First-principles data

At the PBE+D3 level, Zn3MgO4 (P-43m) shows a calculated maximum bandgap in the neighbourhood of the Fermi energy of 1.301 eV and a calculated energy gap between occupied and unoccupied states of 1.301 eV. Experiment gives Mg0.25Zn0.75O (alloy, wurtzite, P63mc) a band gap of 3.8 eV (film, 300 K, optical absorption).
At the PBE0@PBE level, In4TeSe2S (P3m1) shows a calculated maximum bandgap in the neighbourhood of the Fermi energy of 1.444 eV and a calculated energy gap between occupied and unoccupied states of 1.444 eV.
At the GFN1-xTB (tight binding) level, Se replacing P in cubic BP (site fraction 1/27) shows a calculated maximum bandgap in the neighbourhood of the Fermi energy of 1.862 eV and a calculated energy gap between occupied and unoccupied states of 0.000 eV. In experiments on undoped BP (adamantine, F-43m), the band gap is 2.0 eV (300 K).
According to PBEsol0, SnS2 (Fd-3m) has a calculated maximum bandgap in the neighbourhood of the Fermi energy of 2.596 eV and a calculated energy gap between occupied and unoccupied states of 2.596 eV. As measured, SnS2 (P-3m1) has a band gap of 2.1 eV (n-type).
At the r2SCAN meta-GGA level, P replacing Se (4-fold site) in K3SbSe4 (R3c) (site fraction 1/16) shows a calculated maximum bandgap in the neighbourhood of the Fermi energy of 1.083 eV and a calculated energy gap between occupied and unoccupied states of 0.000 eV.
According to HSE06 hybrid DFT, a neutral Pt vacancy in Ti4PdPt3Ge4 (P-43m) (24-atom cell) has a calculated maximum bandgap in the neighbourhood of the Fermi energy of 0.781 eV and a calculated energy gap between occupied and unoccupied states of 0.781 eV.
According to GGA-PBE, a substitutional Bi dopant in t-Se (site fraction 1/27) has a calculated maximum bandgap in the neighbourhood of the Fermi energy of 0.219 eV and a calculated energy gap between occupied and unoccupied states of 0.000 eV. In experiments on undoped Se (hexagonal, P3121), the band gap is 1.77 eV.
At the optB88-vdW level, hexagonal Ge2Sb2Te5 (P-3m1) shows a calculated maximum bandgap in the neighbourhood of the Fermi energy of 0.362 eV and a calculated energy gap between occupied and unoccupied states of 0.362 eV. When it is measured, the optical gap is 0.5 eV (hexagonal).
According to HSE06@PBE, ZrCaO3 (P3m1) (at a (0001) biaxial strain of +2%, indices referred to the ordered structure's axes) has a calculated maximum bandgap in the neighbourhood of the Fermi energy of 5.447 eV and a calculated energy gap between occupied and unoccupied states of 5.447 eV.
At the DFT-LDA level, Ga replacing Pb in TiPbO3 (Pm) (site fraction 1/6) shows a calculated maximum bandgap in the neighbourhood of the Fermi energy of 1.215 eV and a calculated energy gap between occupied and unoccupied states of 0.299 eV.
At the GGA-PBEsol level, Cd replacing Ga (next to 4 P) in Al3Ga2NP4 (Cm) (site fraction 1/6) shows a calculated maximum bandgap in the neighbourhood of the Fermi energy of 0.786 eV and a calculated energy gap between occupied and unoccupied states of 0.000 eV.
At the r2SCAN meta-GGA level, S replacing Br in Ga2AsBr (R3m) (-0.5% biaxial strain in the (0001) plane (indexed on the ordered cell), 14.3% S doping) shows a calculated maximum bandgap in the neighbourhood of the Fermi energy of 1.254 eV and a calculated energy gap between occupied and unoccupied states of 0.000 eV.